Computed values

Crystal; Space group; System; Functional; Remark; Result; experimental value
ordered Ge0.5Sn0.25Si0.25N; I-4; -; PBEsol; doubtful; density of states within about 0.2 eV of the Fermi energy 0.177 states/eV per atom; -
ordered chalcopyrite P2SnZn; -; -; PBEsol; -; "crystal density 4.580 g cm⁻³; mean nearest-neighbour (NN) spacing 2.401 Å; a 5.624 Å; lattice parameter c 11.28 Å; mean P-site bond distance (CN = 4) 2.440 Å"; density = 4.527 g/cm³ (chalcopyrite, X-ray), a = 5.651 Å
Li3PS4; I-42m; -1% axial strain in the [110] direction; PBEsol; -; cell volume per atom 19.1 A^3/atom; -
AuCa2Ge; Amm2; -; PET-OMat-S (machine-learned potential); -; bulk modulus 44 GPa; -
ordered In0.5Ga0.5P0.5As0.5; P3m1; -0.8% (0001) biaxial strain; r2SCAN; -; computed minimum vertical band gap 0.303 eV; -
ordered Zr0.5Hf0.5N; P4/mmm; -; PBE; -; bulk modulus 262 GPa; -
thortveitite-type In2Ge2O7; C2/m; at 5 GPa; PET-MAD-S 1.6 (machine-learned potential); -; cell volume per atom 12.5 A^3/atom; In2Ge2O7 (C2/m) at ambient pressure: volume = 12.73 Å³/atom (300 K, diffraction)
anatase O2Ti; I41/amd; -2.25% axial strain in the [001] direction; PET-OMat-S (machine-learned potential); -; lowest optical phonon frequency at Γ (imaginary shown as negative) 92.04 cm^-1; -
ordered Ta0.5Nb0.5N; P3m1; -; PBE; -; cell volume per atom 10.8 A^3/atom; -
ScGa2AlO6; P4/mmm; at 9 GPa; PBEsol; -; "a 3.750 Å; lattice parameter c 7.610 Å; crystal density 4.770 g cm⁻³; mean nearest-neighbour (NN) spacing 1.960 Å; min. Sc–1NN distance 1.875 Å; d_max from Sc to its first coordination shell 2.032 Å"; -
sigma-Ni2O7P2; P21/c; -1% (001) biaxial strain; PBEsol; not the ground state; cell volume per atom 10.1 A^3/atom; unstrained Ni2O7P2 (P21/c): volume = 10.42 Å³/atom (diffraction)
HfK2MgO4; C2/m; +1% axial strain in the [001] direction; PBE; -; "strain energy 0.609 meV per atom; uniaxial stress (tension positive) 1.371 GPa"; -
InGa3Al2N6; Cm; +1% uniaxial strain along [010]; MACE-MPA-0 (machine-learned potential); -; cell volume per atom 12.0 A^3/atom; -
GeIn3SbSe7; P3m1; -2.25% biaxial strain in the (0001) plane; rVV10; -; strain perpendicular to the (0001) plane 2.401 %; -
Pb2Hg2SSe3; Pm; -; PET-OMat-S (machine-learned potential); -; bulk modulus 37 GPa; -
Na6O7TiV; Pc; -; PBE+U; -; largest local magnetic moment (spin contribution) 0.950 μB; -
AgMn; R-3m; -; PET-OMat-S (machine-learned potential); not the ground state; cell volume per atom 16.6 A^3/atom; -
GaRu; Pnma; -; r2SCAN; -; "crystal density 9.648 g cm⁻³; mean nearest-neighbour (NN) spacing 2.519 Å; a 6.077 Å; lattice parameter b 2.980 Å; lattice parameter c 6.494 Å; mean Ru-site bond distance (CN = 10) 2.679 Å"; -
BiCl12Cs4V; R-3m; -; r2SCAN; doubtful: it includes the strain energy of another functional's geometry; formation energy from the elements -1.74 eV atom⁻¹; -
AsBa2BiCd2F2; P4mm; -1% (001) biaxial strain; PET-MAD-S 1.6+D3(BJ) (machine-learned potential); -; cell volume per atom 24.5 A^3/atom; -
AgTe; Pnma; -; PET-OMat-S (machine-learned potential); -; cell volume per atom 26.8 A^3/atom; volume = 25.74 Å³/atom (diffraction)
K2La2O10Zr3; I4/mmm; -; PBE; -; computed VBM–CBM gap 3.17 eV; -
Fe3Co8Pd; P2/m; -; PET-OMat-S (machine-learned potential); -; lowest optical phonon frequency at Γ (imaginary shown as negative) 75.66 cm^-1; -
WSeO6; P4mm; -; PBEsol; -; "mean nearest-neighbour (NN) spacing 1.726 Å; a 5.079 Å; mean Se-site bond distance (CN = 5) 1.735 Å"; -
HfSrTe6; -; 2D slab; AM05; doubtful; electron work function 4.97 eV; -
F3Li2Na; I4/mmm; -; PBE; -; formation energy from the elements -2.82 eV atom⁻¹; -
AsLuSb; C2; -3% axial strain in the [010] direction; PBEsol; -; "density of states within about 0.4 eV of the Fermi energy 0.250 states/eV per atom; strain energy 11.49 meV per atom; uniaxial stress (tension positive) -5.700 GPa"; -
ordered Na0.5Li0.5NbO3; R3; at 4 GPa; PBEsol; without LO-TO splitting; highest phonon wavenumber at q = 0 (without LO–TO splitting) 909 cm^-1; -
GeSe4Te; Cmmm; -; MACE-MPA-0 (machine-learned potential); without LO-TO splitting; highest phonon wavenumber at q = 0 (without LO–TO splitting) 164 cm^-1; -
F2FeO2Sb; C2/c; -; r2SCAN; -; "a 11.86 Å; lattice parameter b 4.977 Å; lattice parameter c 5.490 Å; crystal density 5.225 g cm⁻³; mean nearest-neighbour (NN) spacing 1.965 Å; angle β between the conventional lattice vectors a and c 103.8 degrees"; a = 11.913, b = 4.96, c = 5.5 Å (single crystal, 293 K, single-crystal X-ray diffraction, on the paper's own axes)
Mn3SnN; R-3m; +1.5% biaxial strain in the (0001) plane; WC; -; "density of states within about 0.4 eV of the Fermi energy 0.719 states/eV per atom; largest local magnetic moment (spin contribution) 2.577 μB"; unstrained Mn3SnN (T1 tetragonal (c/a > 1)): ordered moment = 3.5 μB (for Mn, Mn(III) site, approximate, preliminary data, neutron diffraction)
ordered AlSe0.5S0.5; P3m1; -; MACE-MPA-0+D3(BJ) (machine-learned potential); -; bulk modulus 28 GPa; -